First-principles data

crystal; method; maximum magnetic moment on an individual atom [μB]; net magnetization [T]; magnitude of the spin polarization at the Fermi level [%]; energetic preference for ferromagnetism over the lowest-lying alternative ordering [meV per magnetic atom]; expt.
tetragonal inverse Heusler SnRhMn2; r2SCAN+rVV10; 3.85; 0.00; 0.0; -147; ordered moment = 3.59 μB (inverse tetragonal Heusler, for Mn, 1.8 K, powder neutron diffraction), saturation moment per atom = 0.4925 μB (inverse tetragonal Heusler, 1.8 K, SQUID magnetometry)